Computed values

Formula & Symmetry & System & Theory & Remark & Result & observed \\
\hline
Ag$_2$In$_2$GeSe$_6$ & Cc & - & vdW-DF-cx & - & lattice constant a 12.662 Å; lattice constant b 7.513 Å; lattice constant c 12.624 Å; cell angle β 110.14 degrees & a = 12.692, b = 7.492, c = 12.644 Å (on the paper's own axes) \\
pyrochlore Sn$_2$Ta$_2$O$_7$ & - & - & r2SCAN0 & - & volume 13.5 Å³ per atom & volume = 13.04 Å³/atom (diffraction) \\
Mn$_4$Nb$_2$O$_9$ & P$\bar{3}$c1 & - & BLYP & - & formation energy -2.14 eV per atom & - \\
perovskite KNiF$_3$ & - & - & optB86b-vdW & - & isotropic shear modulus 43.3 GPa; isotropic Young's modulus 111 GPa; isotropic Poisson's ratio 0.280; elastic constant C11 161 GPa; elastic constant C12 45.8 GPa; elastic constant C13 45.8 GPa & shear modulus = 45.6 GPa (cubic perovskite, 298 K, Hill average of measured single-crystal elastic constants, ultrasonic pulse), Poisson's ratio = 0.273 (perovskite, 298 K, Hill average of measured single-crystal constants, ultrasonic pulse) \\
cattierite (CoS$_2$) & - & - & BLYP & - & net magnetic moment 0.33 μB per atom & saturation moment per atom = 0.28 μB (bulk, printed per Co atom) \\
FeSi-type OsSi & P213 & - & rVV10 & - & lattice constant a 4.830 Å & a = 4.729 Å (cubic) \\
zinc-blende GaN & F-43m & - & rev-vdW-DF2 & - & volume 11.6 Å³ per atom & GaN (P63mc): volume = 11.52 Å³/atom (diffraction) \\
trigonal Te & P3$_1$21 & - & r2SCAN+D3 & - & volume 34.4 Å³ per atom & volume = 33.99 Å³/atom (diffraction) \\
Rh$_2$Si & Pnma & - & optB86b-vdW & - & volume 13.2 Å³ per atom & - \\
SnGeS$_3$ & P2$_1$/c & - & MS2 & - & formation energy -0.46 eV per atom & - \\
zinc-blende AlP & F-43m & - & revTPSS & without LO-TO splitting & highest zone-center phonon frequency 431 cm⁻¹ & zone-centre TO phonon = 440 cm⁻¹ (zincblende) \\
LiCrGe2O6 & P21/c & - & rev-vdW-DF2 & - & formation energy -1.92 eV per atom & - \\
rock-salt SmTe & - & explicit 4f valence electrons & revPBE & - & spin moment of Sm 5.81 μB & - \\
K$_3$Ta$_2$AsSe$_{11}$ & Cc & using the r2SCAN-rVV10 relaxed structure & HISS & - & theoretical band gap 2.27 eV & - \\
Ba$_3$InS$_4$Cl & I4/mcm & - & vdW-DF-cx & - & theoretical band gap 2.75 eV & - \\
CsCl-type ScAg & - & - & BEEF-vdW & - & volume 20.7 Å³ per atom & volume = 19.86 Å³/atom (diffraction) \\